[BLYP] Nb: volume = 18.8 Å³ per atom [experiment: volume 18.56 Å³/atom (diffraction)]